Calculated properties

GST-225 [Cm, #8], (010)-oriented surface, 9.0 Å thick layer | r²SCAN (remark: doubtful) | work function 4.67 eV [experimental value: Ge2Sb2Te5 (metastable rock salt, Fm-3m): work function 5.1 eV (film, (111) face, laser photoemission)]
AlNiAg [I4mm, #107], (110)-oriented surface, 4.2 Å thick layer | optB88-vdW | work function 4.34 eV